Simulation summary

At the r2SCAN+rVV10 level, GaTeI (space group Pmn21) shows a volume per atom of 34.8 Å³/atom. Measurements on C7H12N2O3 (P-1) find a volume of 8.86 Å³/atom (173 K, diffraction). At the r2SCAN+rVV10 level, triclinic C7H12N2O3 (space group P-1) shows a volume per atom of 8.3 Å³/atom.